DFT results

- CaLa2H8 [Immm]: the RPA on formation and cohesion (on r²SCAN's orbitals) formation energy by the RPA -0.62 eV per atom
- tetragonal SrIr₄Si₃ [P4/mmm]: r2SCAN formation energy -0.80 eV per atom
- monoclinic Ce₂AlVO₆ [P2₁/c]: r²SCAN+U shear modulus 94 GPa, Young's modulus 241 GPa
- orthorhombic TmCoO₃ [Pnma]: r²SCAN+U shear modulus 117 GPa, Young's modulus 301 GPa
- trigonal Na₂BaMg(PO₄)₂ [P3̄]: r2SCAN shear modulus 52 GPa, Young's modulus 130 GPa
- orthorhombic V₃Si₂O₈ [Cmce]: r2SCAN density 4.30 g/cm³, energy above competing phases 15 meV/atom, cohesive energy 6.30 eV/atom
- tetragonal spinel LiMn₂O₄, (110) slab: r2SCAN work function 4.59 eV; vs observed: LiMn2O4 (spinel, Fd-3m): work function = 6.2 eV
- hexagonal Hf₃V₂Ge₃ [P6₃/mcm]: r2SCAN formation energy -0.71 eV per atom
- Sc5SbSe4 [Immm]: r²SCAN+rVV10 shear modulus 46 GPa, Young's modulus 116 GPa
- Rb2TeSe4 [C2/m]: r²SCAN+rVV10 bulk modulus 21 GPa
- Mg2ZnP2 [P3m1]: r²SCAN+rVV10 magnetic moment 0.00 μB per atom
- tetragonal Ba₂AgScO₄ [P4/mmm], (210) slab: r2SCAN surface energy 0.94 J/m²
- rhombohedral InNbO₃ [R3m]: r2SCAN volume 13.7 Å³ per atom
- KYTe2 [R-3m]: r²SCAN+rVV10 bulk modulus 32 GPa
- cubic Zn₂Sb₂O₇ [Fd3̄m]: HSE06 formation energy -1.34 eV per atom
- DyPt2Si2 [I4/mmm], (101) surface: r2SCAN surface energy 1.41 J/m²
- ScInS3 [Fddd], (100) surface: r2SCAN surface energy 0.40 J/m²
- BaMgSbF [P4/nmm]: r2SCAN formation energy -2.21 eV per atom
- tetragonal Ni₃Cu [I4/mmm]: r2SCAN volume 10.7 Å³ per atom
- CuScSeS [C2/m]: r2SCAN formation energy -1.40 eV per atom
- tetragonal SnSiO₄ [I4̄]: r2SCAN volume 17.8 Å³ per atom
- TiWP2 [P-3m1]: r2SCAN density 8.28 g/cm³, energy above competing phases 69 meV/atom, cohesive energy 5.67 eV/atom, states at Fermi level 0.41 per eV per atom
- rhombohedral RbBiS₂ [R3̄m]: r²SCAN+rVV10 volume 28.3 Å³ per atom
- Hf4CuSi4 [C2/m], (20-1) surface: r2SCAN surface energy 2.01 J/m²
- spinel MgSc₂Se₄ [Fd3̄m]: r2SCAN formation energy -1.83 eV per atom
- cubic In₈SbP₇ [F4̄3m]: r²SCAN+rVV10 density 4.92 g/cm³, energy above competing phases 28 meV/atom, cohesive energy 3.35 eV/atom
- orthorhombic CuSbS [Pnma]: the RPA on formation and cohesion (on r²SCAN's orbitals) cohesive energy by the RPA 3.12 eV per atom, formation energy by the RPA -0.207 eV per atom
- hexagonal ZrNiGa [P6̄2m], (0001) slab, no spin: r2SCAN surface energy 2.14 J/m²
- orthorhombic Ag₂GeS₃ [Cmc2₁]: r²SCAN+rVV10 shear modulus 13 GPa, Young's modulus 36 GPa
- orthorhombic CdVO₃ [Pnma]: r2SCAN shear modulus 34 GPa, Young's modulus 92 GPa
- tetragonal TlNi₂S₂ [I4/mmm]: PBEsol magnetic moment 0.00 μB per atom
- triclinic Ag₃Cu₃P₂S₈ [P1]: r2SCAN density 4.50 g/cm³, energy above competing phases 6 meV/atom, cohesive energy 3.48 eV/atom